First-principles data

ordered Sr0.5Ca0.5FeO3 [P4/mmm], (100) in-plane biaxial strain of -3%
functional: DFT-PBE
total magnetic moment per atom: 0.6 μB per atom

ordered Ba0.5Ca0.5NbO3 [P4/mmm]
functional: DFT (LDA)
theoretical band gap: 0.0 eV

C1 Na6 O1 [P-6m2]
functional: DFT-PBE
density of states N(E) averaged over approximately EF ± 0.2 eV: 0.330 states/eV per atom

Co3 Cu3 Ni4 [P3m1], (0001) in-plane biaxial strain of +2%
functional: MACE-MPA-0 (machine-learned potential)
strain energy Es: 9.843 meV/atom
mean biaxial stress (tension positive): 6.683 GPa

AlB2-type HfB2 [P6/mmm], +1.6% uniaxial strain along [0001]
functional: DFT-PBEsol
volume per atom: 10 Å3/atom
experiment: unstrained HfB2 (P6/mmm): volume = 9.90 Å³/atom (diffraction)

P2 Ru2 Y1 [I4/mmm]
functional: vdW-DF
formation enthalpy: -0.9 eV per atom

ordered W0.875Mo0.125 [P-4m2], -0.8% uniaxial deformation along [001]
functional: PET-OMAD-S (machine-learned potential)
volume per atom: 16 Å3/atom

Mg4Sn3SiAs8 [P3m1]
functional: DFT-PBE
formation enthalpy: -0.2 eV per atom

ordered MoS1.5Se0.5, isolated sheet
functional: DFT-PBEsol
lattice parameter a: 3.170 Å
b-axis length: 5.484 Å
mean nearest-neighbor separation: 2.408 Å
thickness between the outermost atoms: 3.269 Å

VWN2 [R-3m]
functional: DFT-PBEsol
remark: doubtful
theoretical band gap: 0.0 eV

Ga2PAs [P3m1], +1.5% biaxial strain in the (0001) plane
functional: DFT-r2SCAN
hole conductivity effective mass (directional harmonic mean): 0.170 m_e
strain energy Es: 5.268 meV/atom
mean biaxial stress (tension positive): 2.683 GPa

Ga4N3P [P3m1]
functional: DFT-PBEsol
density of states N(E) averaged over approximately EF ± 0.2 eV: 0.053 states/eV per atom